First-principles data

- FeAl3Si2 [Pbcn]: DFT (LDA) energy of formation -0.3 eV per atom
- TiPdAu2 [Pmmn]: DFT-PBEsol energy of formation -0.5 eV per atom
- SnSi3C [R3m]: PET-OMat-S (machine-learned potential) energy of formation 0.5 eV per atom
- KAgF3 [Pnma]: DFT (LDA) (remark: doubtful: it includes the strain energy of another functional's geometry) energy of formation -2.0 eV per atom
- Zn3Hg5Se4Te4 [Cm]: PET-OMAD-S+D3(BJ) (machine-learned potential) energy of formation -0.2 eV per atom
- In8P3Sb5 [Cm]: PET-MAD-S 1.6+D3(BJ) (machine-learned potential) energy of formation -0.2 eV per atom
- CsRbH2Br2Cl2 [C2]: DFT-PBEsol energy of formation -1.3 eV per atom
- La6RuTe5 [C2/m]: PET-OMat-S (machine-learned potential) energy of formation -1.4 eV per atom
- RbMnO4 [Pnma]: DFT (LDA) (remark: doubtful: it includes the strain energy of another functional's geometry) energy of formation -1.7 eV per atom
- ZrTiGe [Ima2]: DFT-PBEsol energy of formation -0.7 eV per atom
- As2SSe2 [R-3m], freestanding sheet, 1 layer: DFT (LDA) (remark: doubtful: it includes the strain energy of another functional's geometry) energy of formation -0.1 eV per atom
- NaHF2 [Pnnm]: SCAN (remark: doubtful: it includes the strain energy of another functional's geometry) energy of formation -2.4 eV per atom [expt.: NaHF2 (R-3m): formation enthalpy -920.5 kJ/mol (298.15 K, evaluated thermochemical table)]
- Nb2AsP [Cm]: BLYP (remark: doubtful: it includes the strain energy of another functional's geometry) energy of formation -0.7 eV per atom
- SnHg3S4 [P-43m]: hybrid DFT (HSE06) energy of formation -0.2 eV per atom
- Sc8C4S2TeSe [Imm2]: BEEF-vdW (remark: doubtful: it includes the strain energy of another functional's geometry) energy of formation -1.2 eV per atom
- Sc3NiZn2 [P4/mmm]: DFT (r2SCAN) energy of formation -0.4 eV per atom
- Sc2TiRu3Si3 [Amm2]: DFT (r2SCAN) energy of formation -1.0 eV per atom
- Fe5O8 [C2/m]: DFT (r2SCAN) energy of formation -1.5 eV per atom
- BaInP [Pnma]: PET-OMat-S (machine-learned potential) energy of formation -0.8 eV per atom
- Cd4ZnS4Te [R3m]: PET-OMAD-S+D3(BJ) (machine-learned potential) energy of formation -0.6 eV per atom
- CsRbNa2Cd2O4 [C2]: DFT-PBEsol energy of formation -1.2 eV per atom
- MgAc2O4 [I4/mmm]: DFT (r2SCAN) energy of formation -3.4 eV per atom
- Sc5P4Se [I4/m]: DFT (r2SCAN) energy of formation -1.8 eV per atom
- Sn2Se3Te [Pm], freestanding sheet, 1 layer: optB88-vdW (remark: doubtful: it includes the strain energy of another functional's geometry) energy of formation -0.1 eV per atom